First-principles data

Compound	Symmetry	System	Functional	Remark	Result	experiment
Co7Al	Fm-3m	-	GGA-PBEsol	-	volume per atom 10.7 Å3/atom	-
hexagonal Ni2Au3Ca	#191	-	r2SCAN+rVV10	doubtful: the cells may be in different spin or electronic states, so their differences needn't come from the stated change	near-Fermi-level density of states (DOS, window half-width ≈ 0.2 eV) 0.489 states/eV per atom	-
Sr6SnO8	Fm-3m	-	r²SCAN	-	calculated minimum vertical band gap 2.979 eV	-
cubic Fe13Ge3	#221	[110] axis strained uniaxially by -0.75%	PBEsol+DMFT	-	maximum dynamically screened moment of a d shell in the paramagnetic state 2.411 Bohr magnetons; max. d-shell μ_inst 2.644 Bohr magnetons	-
monoclinic In3YLa2S6	#12	+2.25% (010) biaxial strain	HSE	-	longest S–neighbour distance in the first coordination sphere 3.416 Å; strain perpendicular to the (010) plane -1.370 %	-
trigonal Mn2BeSe2Te	#156	-	r²SCAN	not the ground state	enthalpy of formation -0.75 eV atom⁻¹	-
tetragonal BiPd9Fe2	#139	at 10 GPa	SevenNet-0 (machine-learned potential)	not the ground state	volume per atom 14.9 Å3/atom	-
tetragonal Al2YLaO6	#123	-	GW (G0W0@HSE06)	-	calculated bandgap 5.21 eV	-
tetragonal SbGaO2Se	#99	+0.75% (001) biaxial strain	PBEsol+D3(BJ)	-	energy relative to the unstrained structure 1.356 meV/atom; mean in-plane stress σ∥ (positive = tensile) 1.790 GPa	-
tetragonal CuYC	#131	-	HSE	-	volume per atom 15.9 Å3/atom	-
FeCo3Pd	P1	P1 order	HSE12	-	magnetic moment 1.90 Bohr magnetons per atom	-
Cu2Al3	P-3m1	-	PET-OMAD-S (machine-learned potential)	-	volume per atom 14.5 Å3/atom	-
MgSc2HfN4	P2/m	-	SOGGA	-	near-Fermi-level density of states (DOS, window half-width ≈ 0.2 eV) 0.043 states/eV per atom	-
Ni4RhAl5	P4/mmm	-	MS-PBEl	doubtful: it includes the strain energy of another functional's geometry	enthalpy of formation -0.79 eV atom⁻¹	-
monoclinic WLi8Se3O16	#3	-	r²SCAN	-	strong optical absorption onset E_onset at 10 μm⁻¹ 3.563 eV; reflectivity at 589 nm 11.66 %; 589 nm refractive index 2.037; extinction coefficient at 589 nm 0.000; 193 nm refractive index 1.717; extinction coefficient at 193 nm 0.406	-
Sr3SiO	Imma	+1% biaxial strain in the (100) plane	rVV10	doubtful: the gap is so narrow that the bands may be crossed or inverted	calculated bandgap 0.12 eV	Sr3SiO (Pnma): optical gap 0.84 eV (from a Tauc plot for a direct gap, at room temperature, by diffuse reflectance, on a pressed powder)
Sr3V2O8	C2	+0.8% biaxial strain in the (001) plane	GGA-PBEsol	-	longest V–neighbour distance in the first coordination sphere 1.720 Å; strain perpendicular to the (001) plane -0.506 %	-
rhombohedral Ge4STe3	#160	-	mTASK	doubtful: the gap is so narrow that the bands may be crossed or inverted	calculated minimum vertical band gap 0.059 eV	-
La2Ni3MnGe4	P-4m2	-	r²SCAN	-	Debye temperature from elastic constants 344.1 K	-
tetragonal Sn3CuO4	#99	-2% (001) biaxial strain	r2SCAN+rVV10	-	lattice parameter a 3.722 Å; c-axis lattice parameter 18.29 Å; crystal density 6.342 g cm⁻³; mean nearest-neighbour (NN) spacing 2.089 Å; shortest Cu–neighbor distance in the first coordination shell 1.902 Å; longest Cu–neighbour distance in the first coordination sphere 1.915 Å	-
hexagonal Hg3Ca3As2Sb	#189	-	GGA-PBEsol	-	lowest q = 0 optical phonon frequency ν_opt (minus sign if imaginary) 33.86 cm^-1	-
orthorhombic NiPtCoFe	#47	[010] axis strained uniaxially by +1.5%	WC	-	magnetic moment 1.39 Bohr magnetons per atom	unstrained Fe0.25Co0.25Ni0.25Pt0.25 (alloy, Fm-3m): saturation moment per atom 1.456 μB (50 K, isothermal magnetization curve)
CuAu-ordered InGaP2	P-4m2	+2.4% biaxial strain in the (001) plane, other dimensions held	GGA-PBEsol	-	CBM effective mass 0.06 m0	InGaP2 (alloy, F-43m): electron mass 0.092 m_e (film, optically detected cyclotron resonance)
MgBe3Se4	P-43m	+1.5% biaxial strain in the (001) plane	GFN1-xTB (tight binding)	-	volume per atom 18.9 Å3/atom	-